DFT results

formula; symmetry; case; experiment; method; remark; result
CdHg3Te5Zn; Imm2; pressure: 2 GPa; -; HSE06; -; calculated minimum direct band gap 0.729 eV
AsLi3; Pm-3n; -; -; PBEsol; without LO-TO splitting; highest-frequency Γ mode without LO–TO splitting 558 cm⁻¹
As4BeCdGe2; I-4; -; -; HSE06; -; mean atomic volume 22.4 A^3/atom
Rh7Ti; Fm-3m; -; -; r2SCAN+SOC; -; mean atomic volume 13.8 A^3/atom
HfPt2Se3Te3; P3m1; -; -; r2SCAN+D3(BJ); -; mean atomic volume 24.5 A^3/atom
CTe2; R-3c; -; -; HSE06+D3(BJ); -; calculated minimum direct band gap 1.367 eV
CdMg2S4Zn; P3m1; -; -; PBEsol; -; low-frequency dielectric constant 8.1
ordered LaP0.5As0.5; R-3m; -; -; PET-OMAD-S (machine-learned potential); without LO-TO splitting; highest-frequency Γ mode without LO–TO splitting 215 cm⁻¹
FH2Tl3; I4/mmm; -; -; vdW-DF; without LO-TO splitting; highest-frequency Γ mode without LO–TO splitting 741 cm⁻¹
Pb8S3SeTe4; R-3m; -; -; r2SCAN; -; CBM effective mass 0.16 m_e
Cl2HK; I4/mcm; -; -; LAK; -; enthalpy of formation -1.49 eV/atom
As4Ir4SSe3; R3; -; -; mBJ; -; orientationally averaged effective hole mass (harmonic average) 0.517 m_e
NbTiSb; P4/nmm; -; -; r2SCAN; -; mean atomic volume 19.0 A^3/atom
chalcopyrite AgAlS2; -; -; band gap = 3.13 eV (single crystal, room-temperature gap); SCAN; -; calculated VBM–CBM gap 2.46 eV
CaO4S; I4_1/amd; -; CaO4S (anhydrite, Cmcm): bulk modulus = 56 GPa; PET-OMAD-S (machine-learned potential); -; bulk elastic modulus 76 GPa
C2NbTa2; R-3m; -; -; SG4; -; enthalpy of formation -0.68 eV/atom
CoAl2; I4/mmm; -; -; r2SCAN; -; mean atomic volume 12.5 A^3/atom
HfN2Ti2; Immm; pressure: 5 GPa; -; r2SCAN; without LO-TO splitting; highest-frequency Γ mode without LO–TO splitting 627 cm⁻¹
C2F4GaLu3; Cm; -; -; optB88-vdW; doubtful; orientationally averaged effective hole mass (harmonic average) 0.830 m_e
CClN; Pmmn; pressure: 6 GPa; -; r2SCAN+D3(BJ); -; lowest optical-branch frequency at the BZ center (negative for an imaginary mode) 105.4 cm⁻¹
FTeY; P6_3mc; -; -; PET-MAD-S 1.6 (machine-learned potential); -; "Voigt–Reuss–Hill shear modulus 25.27 GPa; Hill-averaged Young's modulus 66.86 GPa; elastic stiffness constant C11 106.9 GPa; elastic stiffness constant C12 42.90 GPa; elastic stiffness constant C13 31.97 GPa; elastic stiffness constant C33 141.0 GPa"
HfSc2Zn; P4/mmm; -; -; PBEsol; -; enthalpy of formation -0.18 eV/atom
As4Hg2SiSn; I-4; -; -; r2SCAN; -; mean atomic volume 26.2 A^3/atom
Ge2S2SeTe; P3m1; -; -; r2SCAN+rVV10; -; lowest optical-branch frequency at the BZ center (negative for an imaginary mode) 23.57 cm⁻¹